DFT results

Within PBE, Hf2Mo2C3 (hafnium molybdenum carbide) (R3m, No. 160) is found to have a lattice parameter along the a axis of 3.218 Å, a cell length c of 29.92 Å, a D_calc of 10.86 g/cc, an average distance from each atom to its closest neighbor of 2.176 Å, a d_min(C–first shell) of 2.044 Å and a longest C–neighbour distance in the first coordination sphere of 2.337 Å. TiMoN2 (P-3m1) was studied in PBEsol, where its lattice parameter along the a axis equals 2.833 Å, its cell length c equals 5.531 Å, its D_calc equals 7.421 g/cc and its average distance from each atom to its closest neighbor equals 2.128 Å. GeSi5N8 (Pm, No. 6) (-1% axial strain in the [010] direction) was studied in PBE, where its lattice parameter along the a axis equals 7.732 Å, its b-axis lattice constant equals 2.925 Å, its cell length c equals 7.756 Å, its D_calc equals 3.546 g/cc, its average distance from each atom to its closest neighbor equals 1.747 Å and its d_min(Ge–first shell) equals 1.805 Å. Ta3VN4O4 (Cm, No. 8) was studied in r2SCAN, where its lattice parameter along the a axis equals 12.85 Å, its b-axis lattice constant equals 3.856 Å, its cell length c equals 6.591 Å, its D_calc equals 7.601 g/cc, its average distance from each atom to its closest neighbor equals 1.892 Å and its conventional-cell β equals 107.2 °. PtSn3P2 (P1) (-1.6% biaxial strain in the (001) plane) was studied in PBEsol, where its lattice parameter along the a axis equals 5.309 Å, its b-axis lattice constant equals 5.947 Å, its cell length c equals 8.997 Å, its D_calc equals 7.639 g/cc, its average distance from each atom to its closest neighbor equals 2.480 Å and its d_min(Sn–first shell) equals 2.516 Å. Within PBEsol, Hf2Zr2N3 (hafnium zirconium nitride) (R3m, No. 160) is found to have a lattice parameter along the a axis of 3.193 Å, a cell length c of 31.49 Å, a D_calc of 10.41 g/cc and an average distance from each atom to its closest neighbor of 2.241 Å. 39R-silicon carbide ((0001) in-plane biaxial strain of +1.5%) was studied in PBEsol, where its lattice parameter along the a axis equals 3.127 Å, its cell length c equals 97.93 Å, its D_calc equals 3.131 g/cc, its average distance from each atom to its closest neighbor equals 1.894 Å, its d_min(C–first shell) equals 1.892 Å and its longest C–neighbour distance in the first coordination sphere equals 1.909 Å. As measured, unstrained SiC (33R, R3m) has a = 3.08, c = 83.1 Å. As measured, unstrained SiC (phase not stated) has a density of 3.21 g/cm³ (300 K). Na2LiS3 (sodium lithium sulfide) (Amm2, No. 38) (at p = 3 GPa) was studied in PBE, where its lattice parameter along the a axis equals 5.101 Å, its b-axis lattice constant equals 12.59 Å, its cell length c equals 7.226 Å, its D_calc equals 2.133 g/cc, its average distance from each atom to its closest neighbor equals 2.436 Å and its d_min(S–first shell) equals 2.097 Å. Ba2MgB6O12 (R-3, No. 148) (at p = 3 GPa) was studied in PBE, where its lattice parameter along the a axis equals 7.081 Å, its cell length c equals 16.59 Å, its D_calc equals 3.842 g/cc, its average distance from each atom to its closest neighbor equals 1.524 Å, its d_min(O–first shell) equals 1.327 Å and its longest O–neighbour distance in the first coordination sphere equals 1.416 Å. Experiment gives Ba2MgB6O12 (R-3) at ambient pressure a = 7.094, c = 16.721 Å (293 K, diffraction). TiTaW6 (Pmmm) (+0.8% biaxial strain in the (001) plane) was studied in r2SCAN, where its lattice parameter along the a axis equals 3.208 Å, its b-axis lattice constant equals 6.401 Å, its cell length c equals 6.347 Å, its D_calc equals 16.97 g/cc, its average distance from each atom to its closest neighbor equals 2.756 Å and its d_min(W–first shell) equals 2.746 Å. Cd3SeTe2 (Cm, No. 8) was studied in PBEsol, where its lattice parameter along the a axis equals 14.91 Å, its b-axis lattice constant equals 4.506 Å, its cell length c equals 12.67 Å, its D_calc equals 5.787 g/cc, its average distance from each atom to its closest neighbor equals 2.724 Å and its conventional-cell β equals 115.1 °. Within PBEsol, AgCuCd (Imma) (-1.5% uniaxial strain along [001]) is found to have a lattice parameter along the a axis of 4.990 Å, a b-axis lattice constant of 5.566 Å, a cell length c of 7.085 Å, a D_calc of 9.582 g/cc, an average distance from each atom to its closest neighbor of 2.652 Å and a d_min(Ag–first shell) of 2.575 Å. Within PBEsol, SrCaTi2O6 (strontium calcium titanium oxide) (I-42m, No. 121) is found to have a lattice parameter along the a axis of 5.413 Å, a cell length c of 7.814 Å, a D_calc of 4.634 g/cc, an average distance from each atom to its closest neighbor of 2.059 Å, a d_min(O–first shell) of 1.949 Å and a longest O–neighbour distance in the first coordination sphere of 1.953 Å. intermetallic Ho2Mn3Pd3 (P63/mmc, No. 194) was studied in PBE, where its lattice parameter along the a axis equals 5.844 Å and its cell length c equals 9.416 Å. demicheleite-(I) (bismuth sulfide iodide) (Pnma, No. 62) (+3% axial strain in the [010] direction) was studied in PBE+D3(BJ), where its lattice parameter along the a axis equals 8.415 Å, its b-axis lattice constant equals 4.283 Å, its cell length c equals 9.972 Å, its D_calc equals 6.801 g/cc, its average distance from each atom to its closest neighbor equals 2.817 Å and its d_min(I–first shell) equals 3.223 Å. Experimentally, BiSI (Pnma) has a = 8.513, b = 4.176, c = 10.262 Å (powder X-ray diffraction, on the paper's own axes). Experimentally, unstrained BiSI (paraelectric phase I, Pnma) has a density of 6.6 g/cm³. intermetallic PtAuCu2Zn4 (Pmmm, No. 47) was studied in PBEsol (remark: doubtful), where its lattice parameter along the a axis equals 3.520 Å. Within PBE, face-centered cubic metallic rhodium is found to have a lattice parameter along the a axis of 3.832 Å, a D_calc of 12.15 g/cc and an average distance from each atom to its closest neighbor of 2.710 Å. In experiments on Rh (Fm-3m), a = 3.804 Å (fcc, 298 K) and the density is 12.41 g/cm³ (wrought metal). Within r2SCAN, Y2TaNbO8 (yttrium tantalum niobium oxide) (C2, No. 5) (+1.5% axial strain in the [010] direction) is found to have a lattice parameter along the a axis of 7.011 Å, a b-axis lattice constant of 11.15 Å, a cell length c of 5.059 Å, a D_calc of 6.463 g/cc, an average distance from each atom to its closest neighbor of 1.958 Å and a d_min(Ta–first shell) of 1.870 Å. MnNiMo2O8 (manganese nickel molybdenum oxide) (C2/m, No. 12) was studied in PBE+U, where its lattice parameter along the a axis equals 9.827 Å, its b-axis lattice constant equals 9.051 Å, its cell length c equals 7.830 Å and its conventional-cell β equals 114.0 °. Within PBE+D3(BJ), Sn2PtSe6 (tin platinum selenide) (P-3m1, No. 164) (+2.4% axial strain in the [11-20] direction) is found to have a lattice parameter along the a axis of 3.825 Å, a cell length c of 16.45 Å, a D_calc of 7.117 g/cc, an average distance from each atom to its closest neighbor of 2.656 Å, a d_min(Sn–first shell) of 2.717 Å and a longest Sn–neighbour distance in the first coordination sphere of 2.744 Å. Within r2SCAN, LaRu2P2 (lanthanum ruthenium phosphide) (I4/mmm, No. 139) ((110) in-plane biaxial strain of +2.4%) is found to have a lattice parameter along the a axis of 4.057 Å, a cell length c of 11.21 Å, a D_calc of 7.257 g/cc, an average distance from each atom to its closest neighbor of 2.517 Å, a d_min(Ru–first shell) of 2.329 Å and a longest Ru–neighbour distance in the first coordination sphere of 2.329 Å. As measured, unstrained LaRu2P2 (ThCr2Si2-type tetragonal, I4/mmm) has a = 4.025, c = 10.662 Å (powder X-ray diffraction). Within rev-vdW-DF2, Sn2OH2 (C2/m, No. 12) is found to have a lattice parameter along the a axis of 9.050 Å, a b-axis lattice constant of 7.694 Å, a cell length c of 4.880 Å, a D_calc of 5.012 g/cc, an average distance from each atom to its closest neighbor of 2.003 Å and a conventional-cell β of 94.98 °. K (Im-3m) was studied in PBEsol, where its lattice parameter along the a axis equals 5.215 Å, its D_calc equals 0.916 g/cc, its average distance from each atom to its closest neighbor equals 4.516 Å and its minimum nearest-neighbour distance for K equals 4.516 Å. In experiments on it, a = 5.23 Å and the density is 862 kg/m³, or 0.862 g/cm³ (cubic, 298 K). Within PBEsol, Sc2O2Se (I4/mmm, No. 139) (at p = 15 GPa) is found to have a lattice parameter along the a axis of 3.469 Å, a cell length c of 10.69 Å, a D_calc of 5.186 g/cc, an average distance from each atom to its closest neighbor of 2.203 Å, a d_min(Sc–first shell) of 2.014 Å and a longest Sc–neighbour distance in the first coordination sphere of 2.014 Å. HfGe2TiO8 (C2/m, No. 12) ((010) in-plane biaxial strain of +1%) was studied in r2SCAN, where its lattice parameter along the a axis equals 9.245 Å, its b-axis lattice constant equals 5.912 Å, its cell length c equals 4.633 Å, its D_calc equals 6.554 g/cc, its average distance from each atom to its closest neighbor equals 1.931 Å and its d_min(Ti–first shell) equals 1.932 Å. NaCoMnF6 (sodium cobalt manganese fluoride) (P42nm, No. 102) was studied in PBE+U, where its lattice parameter along the a axis equals 4.846 Å and its cell length c equals 9.764 Å. Within PBE, Sr2TiSnO6 (strontium titanium tin oxide) (I4/m, No. 87) (at p = 8 GPa) is found to have a lattice parameter along the a axis of 5.557 Å, a cell length c of 8.016 Å, a D_calc of 5.873 g/cc, an average distance from each atom to its closest neighbor of 2.084 Å, a d_min(Ti–first shell) of 1.947 Å and a longest Ti–neighbour distance in the first coordination sphere of 1.955 Å. KEuHfWO6 (F-43m, No. 216) (at p = 3 GPa) was studied in PBEsol, where its lattice parameter along the a axis equals 7.981 Å, its D_calc equals 8.483 g/cc, its average distance from each atom to its closest neighbor equals 2.127 Å, its d_min(Hf–first shell) equals 2.051 Å, its longest Hf–neighbour distance in the first coordination sphere equals 2.051 Å and its change in cell volume equals -1.505 %. Within PBE, IrPt2NiSi4 (iridium platinum nickel silicide) (Pm, No. 6) is found to have a lattice parameter along the a axis of 5.438 Å, a b-axis lattice constant of 3.536 Å, a cell length c of 5.993 Å, a D_calc of 10.86 g/cc, an average distance from each atom to its closest neighbor of 2.396 Å and a conventional-cell β of 90.10 °. Within r²SCAN+D3(BJ), BiSbTe3 (P3m1, No. 156) is found to have a lattice parameter along the a axis of 4.337 Å, a cell length c of 31.11 Å, a D_calc of 7.014 g/cc, an average distance from each atom to its closest neighbor of 3.064 Å, a d_min(Sb–first shell) of 3.008 Å and a longest Sb–neighbour distance in the first coordination sphere of 3.173 Å. Within PBE, GdAgS2 (R3m) (-1.2% biaxial strain in the (0001) plane) is found to have a lattice parameter along the a axis of 4.369 Å, a cell length c of 19.46 Å, a D_calc of 5.098 g/cc, an average distance from each atom to its closest neighbor of 2.569 Å, a d_min(Ag–first shell) of 2.531 Å and a longest Ag–neighbour distance in the first coordination sphere of 2.857 Å. intermetallic EuCo2Al9 (P6/mmm, No. 191) was studied in PBE+U, where its lattice parameter along the a axis equals 7.884 Å and its cell length c equals 3.899 Å. In the lab, EuCo2Al9 (P6/mmm) shows a = 7.865, c = 3.898 Å (293 K, diffraction).